Computed values

ZrNi4Cd (F-43m) / BEEF-vdW / ΔHf: -0.35 eV atom⁻¹
K2ZnZrSe3S (Pm) / DFT-r2SCAN / ΔHf: -1.41 eV atom⁻¹
Ca27RuC26Se9 (P3m1) / B3LYP / ΔHf: -0.77 eV atom⁻¹
Au6Ga2Al (P-62m), no spin / DFT-r2SCAN / ΔHf: -0.14 eV atom⁻¹
Mn2GaO6 (Pnma) / DFT-r2SCAN / ΔHf: -1.78 eV atom⁻¹
MoO3 (P-42_1c) / r2SCAN+U / ΔHf: -1.90 eV atom⁻¹; vs measured: MoO3 (Pnma): formation enthalpy = -180 kcal/mol, or -1.95 eV/atom
Ta2Nb2Pb2C3 (P-3m1) / DFT-r2SCAN / ΔHf: -0.46 eV atom⁻¹
Rb3K(TeO3)2 (P-3) / r2SCAN+rVV10 / ΔHf: -1.67 eV atom⁻¹
RuSO4 (Cmcm) / DFT-HSE06 / ΔHf: -1.05 eV atom⁻¹
Pt3Al7 (Im-3m) / DFT-r2SCAN / ΔHf: -0.82 eV atom⁻¹
Lu7HfW11SbO48 (P1) / DFT-r2SCAN / ΔHf: -2.77 eV atom⁻¹
Al2CS (I-42d) / r2SCAN+rVV10 / ΔHf: -0.72 eV atom⁻¹
Sc3Hf2B4N3 (P6_3mc) / DFT-r2SCAN / ΔHf: -1.57 eV atom⁻¹
RbSiTe2 (Fmm2) / DFT-r2SCAN / ΔHf: -0.61 eV atom⁻¹
ZrTi8Si15O48 (P1) / r2SCANh / ΔHf: -3.14 eV atom⁻¹
Sc8Zr4Co2Ru3Al (Immm) / DFT-r2SCAN / ΔHf: -0.34 eV atom⁻¹
BaSi2O2N2 (P21/c) / DFT-r2SCAN / ΔHf: -2.29 eV atom⁻¹
YRhO3 (Cmcm) / r2SCAN+rVV10 / ΔHf: -2.48 eV atom⁻¹
Bi2O3 (C2) / DFT-r2SCAN / ΔHf: -1.25 eV atom⁻¹; vs measured: Bi2O3 (P21/c): formation enthalpy = -577 kJ/mol (298 K)
Mo2Ni3Ge (P63/mmc) / DFT-r2SCAN / ΔHf: -0.18 eV atom⁻¹
Pb2InTe2Br (Cmcm) / r2SCAN+rVV10 / ΔHf: -0.52 eV atom⁻¹
MnO (I-4m2) / r2SCAN+U / ΔHf: -1.97 eV atom⁻¹; vs measured: MnO (Fm-3m): formation enthalpy = -385.2 kJ/mol (powder, tabulated thermochemical value)
LaPt2B (P4/nmm) / DFT-r2SCAN / ΔHf: -0.79 eV atom⁻¹
Ba5Sc2Nb14O23F2 (I4/mmm) / DFT-r2SCAN / ΔHf: -2.80 eV atom⁻¹
K2MnAlO4 (I-4) / r2SCAN+U / ΔHf: -2.34 eV atom⁻¹
Ca3Al2Ge2 (Immm) / DFT-r2SCAN / ΔHf: -0.61 eV atom⁻¹
K2Hf(PO4)2 (P-3) / r2SCAN+rVV10 / ΔHf: -2.88 eV atom⁻¹
TiCoSb (P-62m) / DFT-r2SCAN / ΔHf: -0.29 eV atom⁻¹
KTa14Nb8Bi4 (P4/mmm) / DFT-r2SCAN / ΔHf: -0.05 eV atom⁻¹
Pr8O7Br8 (P-4m2) / r2SCAN+rVV10 / ΔHf: -3.04 eV atom⁻¹
Ir2PtGe7 (I4/mmm) / DFT-r2SCAN / ΔHf: -0.17 eV atom⁻¹
K2Ca2YCu4Sn4 (R-3m) / r2SCAN+rVV10 / ΔHf: -0.37 eV atom⁻¹